## Al5N4 (P3m1)
r2SCAN results
heat of formation: -1.30 eV per atom

## MnFe2O4 (R-3)
r2SCAN+U results
heat of formation: -1.74 eV per atom
measured: MnFe2O4 (Fd-3m): formation enthalpy = -1.82 eV/atom (298 K, thermochemical tables)